Calculated properties

## tetragonal cesium cadmium niobium telluride CsCdNbTe$_4$ (space group I$\bar{4}$)
r2SCAN meta-GGA results
cell volume per atom: 41 A^3/atom

## wurtzite-stannite copper zinc silicon sulfide
HSE06 hybrid DFT results
cell volume per atom: 18 A^3/atom
experiment: volume 18.26 Å³/atom (296 K, diffraction)

## triclinic CaSeO$_2$ (space group P$\bar{1}$)
optB86b-vdW results
cell volume per atom: 16 A^3/atom

## orthorhombic CuAl$_3$P$_2$S$_2$ (space group Pmn2$_1$)
r2SCAN meta-GGA results
cell volume per atom: 19 A^3/atom

## hexagonal CsBeB$_3$N$_4$ (space group P6$_3$/mmc)
r2SCAN meta-GGA results
cell volume per atom: 15 A^3/atom

## hexagonal potassium barium scandium hydride KBaScH$_6$ (space group P$\bar{6}$)
r2SCAN+rVV10 results
cell volume per atom: 13 A^3/atom

## cubic Lu-Mg-Pd compound Lu$_3$MgPd$_4$ (space group Im$\bar{3}$m)
r2SCAN meta-GGA results
cell volume per atom: 19 A^3/atom

## trigonal sodium iridium sulfide NaIrS$_2$ (space group P$\bar{3}$m1)
DFT (PBE) results
cell volume per atom: 18 A^3/atom

## Rb2MgSnF6 (space group Fm-3m)
r2SCAN+rVV10 results
cell volume per atom: 16 A^3/atom

## Sr2ZnWO6 (space group Fm-3m)
r2SCAN+rVV10 results
cell volume per atom: 12 A^3/atom
experiment: volume 12.59 Å³/atom (diffraction)

## tetragonal rubidium barium bismuth oxide RbBa$_2$BiO (space group P4/mmm)
r2SCAN+rVV10 results
cell volume per atom: 32 A^3/atom

## tetragonal CaAgTeF (space group P4/nmm)
r2SCAN+rVV10 results
cell volume per atom: 20 A^3/atom

## hexagonal lithium barium antimonide LiBaSb (space group P6$_3$/mmc)
r2SCAN+rVV10 results
cell volume per atom: 32 A^3/atom
experiment: volume 31.22 Å³/atom (293 K, diffraction)

## Rb2CoH5 (space group P4/mmm)
r2SCAN meta-GGA results
cell volume per atom: 16 A^3/atom

## pyrite-type zinc disulfide
r2SCAN meta-GGA results
cell volume per atom: 18 A^3/atom

## rhombohedral bismuth selenide Bi$_3$Se$_4$ (space group R$\bar{3}$m)
r2SCAN+rVV10 results
cell volume per atom: 29 A^3/atom
experiment: volume 29.67 Å³/atom (diffraction)

## rhombohedral indium molybdenum oxide In$_6$MoO$_{12}$ (space group R$\bar{3}$)
r2SCAN meta-GGA results
cell volume per atom: 12 A^3/atom

## orthorhombic Na-Pd-Ag compound NaPdAg (space group Imma)
r2SCAN meta-GGA results
cell volume per atom: 19 A^3/atom

## rhombohedral lutetium silver telluride LuAgTe$_2$ (space group R$\bar{3}$m)
r2SCAN+rVV10 results
cell volume per atom: 28 A^3/atom

## NaCdSb (space group Pnma)
optB86b-vdW results
cell volume per atom: 27 A^3/atom

## Ca5Zn3 (space group I4/mcm)
r2SCAN+rVV10 results
cell volume per atom: 29 A^3/atom

## hexagonal potassium copper selenide K$_2$Cu$_3$Se$_3$ (space group P$\bar{6}$2m)
r2SCAN meta-GGA results
cell volume per atom: 27 A^3/atom

## tetragonal barium zinc germanide BaZn$_2$Ge$_2$ (space group I4/mmm)
r2SCAN meta-GGA results
cell volume per atom: 22 A^3/atom

## Pb3InS3I (space group P3m1)
r2SCAN+rVV10 results
cell volume per atom: 29 A^3/atom

## tetragonal thallium monoselenide (space group I4/mcm)
r2SCAN+rVV10 results
cell volume per atom: 28 A^3/atom
experiment: volume 28.02 Å³/atom (diffraction)

## tetragonal La-Lu-Pd-Ag compound La$_2$Lu$_3$Pd$_2$Ag$_2$ (space group I4/mmm)
DFT (PBEsol) results
cell volume per atom: 23 A^3/atom

## CaAgCl3 (space group R-3c)
r2SCAN+rVV10 results
cell volume per atom: 26 A^3/atom

## KPbF3 (space group R3c)
r2SCAN meta-GGA results
cell volume per atom: 19 A^3/atom

## monoclinic PbTiOF$_4$ (space group C2)
r2SCAN+rVV10 results
cell volume per atom: 13 A^3/atom

## trigonal barium manganese gold phosphide Ba$_2$Mn$_2$AuP$_3$ (space group P3m1)
r2SCAN+rVV10 results
cell volume per atom: 24 A^3/atom

## monoclinic lithium indium iodide LiInI (space group C2/m)
r2SCAN+rVV10 results
cell volume per atom: 29 A^3/atom

## hexagonal Ti$_3$CN$_2$ (space group P6$_3$/mmc)
r2SCAN meta-GGA results
cell volume per atom: 10 A^3/atom